Calculated properties

Compound & Space group & Case & Functional & Remark & Result & expt. \\
\hline
rutile HfO$_2$(001) surface & P4$_2$/mnm, #136 & 8.0-Å-thick slab & HSE03 & - & calculated band gap 4.30 eV & bulk HfO2 (phase not stated): band gap 5.8 eV \\
marcasite-type FeSe$_2$(100) surface & Pnnm, #58 & 11.7-Å-thick slab & LDA & doubtful & ⟨d$_{NN}$⟩ 2.258 Å; z$_{max}$ − z$_{min}$ of the slab's atomic positions 11.51 Å; minimum interatomic distance 2.189 Å & - \\
rock salt HfC & - & silicon-for-carbon substitution, 1 out of 27 & r2SCAN & - & lattice parameter a 4.667 Å; average bond length at the dopant site (6 nearest neighbors) 2.474 Å; lattice volume change on a per-atom basis 1.733 % & - \\
rhombohedral LaOF(0001) surface & R$\bar{3}$m, #166 & 13.4-Å-thick slab & r²SCAN+rVV10 & - & calculated band gap 4.44 eV & - \\
LuVS$_6$ & Pm, #6 & - & PBE+D3(BJ) & - & lattice parameter a 4.994 Å; unit cell dimension b 3.369 Å; unit-cell edge length c 9.034 Å; calculated density 4.602 g/cc; ⟨d$_{NN}$⟩ 2.276 Å; conventional unit cell angle β 96.87 deg & - \\
ordered Mg$_{0.5}$Zn$_{0.5}$O(100) surface & Pmn2$_1$, #31 & 9.9-Å-thick slab & rigid-ion Morse (force field) & - & surface energy per unit area 1.27 J/m^2 & - \\
NbMoSe$_4$ & P$\bar{6}$m2, #187 & - & PBE+D3(BJ) & - & lattice parameter a 3.347 Å; unit-cell edge length c 12.58 Å & - \\
ordered AlSb$_{0.5}$As$_{0.5}$ & Pmc2$_1$, #26 & - & PET-OMAD-S (machine-learned potential) & - & E$_f$ -0.26 eV/atom & - \\
beta-AuSe & - & phosphorus-for-selenium substitution, 1 out of 18 & PBE+D3(BJ) & - & density of states within about 0.4 eV of the Fermi energy 0.231 states/eV per atom & - \\
scrutinyite-type SnO$_2$ & - & fluorine-for-oxygen substitution, 6.25% F-doped & r2SCAN & - & lattice parameter a 4.771 Å; unit cell dimension b 5.801 Å; unit-cell edge length c 5.299 Å; average bond length at the dopant site (3 nearest neighbors) 2.217 Å; lattice volume change on a per-atom basis 3.010 % & - \\
tetragonal BaFe$_2$As$_2$(101) surface & - & 11.2-Å-thick slab & PBE & doubtful & work function Φ 4.12 eV & BaFe2As2 (122-type iron arsenide, I4/mmm): work function 1.8 eV ((001) face, photoemission spectroscopy) \\
cinnabar (HgS) & P3221 & Tl substituting for Hg, 1 in 12 & PBE+D3 & doubtful & net spin magnetization integrated over the cell 0.000 μ_B; largest on-site spin moment 0.000 μ_B & - \\
CoSi$_2$ & - & (111) thin film, thickness t ≈ 12 Å & PBEsol & - & work function Φ 5.05 eV & - \\
Li$_4$BaP$_2$ & I4$_1$/amd, #141 & neutral barium vacancy defect, 28-atom cell, chemical potentials of the pure elements & PBEsol & - & formation energy 5.00 eV & - \\
EuGe2-type BaSi$_2$(11$\bar{2}$0) surface & - & 8.2-Å-thick slab & PBE & - & ⟨d$_{NN}$⟩ 2.762 Å; z$_{max}$ − z$_{min}$ of the slab's atomic positions 6.752 Å; minimum interatomic distance 2.371 Å & - \\
ordered InSe$_{0.5}$S$_{0.5}$ & Pmn2$_1$, #31 & - & PET-MAD-S 1.6+D3(BJ) (machine-learned potential) & - & volume 25.2 Å^3/atom & - \\
K2NaAlF6 & Fm-3m & Pb substituting for Na, 1 in 4 & PBE & - & net spin magnetization integrated over the cell 1 μ_B; largest on-site spin moment 0.106 μ_B & - \\
Ta4Fe4BiSb3 & P-43m & - & LDA & doubtful: it includes the strain energy of another functional's geometry & E$_f$ -0.32 eV/atom & - \\
CaCdBr4 & - & sheet & r²SCAN+D4 & - & electron affinity χ 3.91 eV & - \\
wurtzite AlSb(11$\bar{2}$0) surface & - & 6.6-Å-thick slab & PBE+D3(BJ) & - & electron affinity χ 4.44 eV & AlSb (zincblende, F-43m): electron affinity 3.65 eV \\
ordered Hf$_{0.5}$Zr$_{0.5}$Sn$_2$S$_6$ & - & two-dimensional crystal & PBE & - & alloy formation energy referenced to the corresponding HfSn$_2$S$_6$ and ZrSn$_2$S$_6$ sheets 0.091 meV per atom & - \\
ZnSnSb2 & P-4m2 & (001) surface, 18.8 Å film & PBE+D3(BJ) & doubtful: it includes the strain energy of another functional's geometry & surface energy per unit area 0.45 J/m^2 & - \\
ordered W$_{0.5}$Mo$_{0.5}$S$_{1.5}$Te$_{0.5}$ & P3m1, #156 & chlorine-for-tellurium substitution, 1 out of 4 & PBE+D3(BJ) & - & ΔE$_{sub}$ -0.37 eV & - \\
YTaO4 & I-4m2 & (100) surface, 6.0 Å film & PBEsol & - & E$_{vac}$ − E$_{VBM}$ 5.67 eV & - \\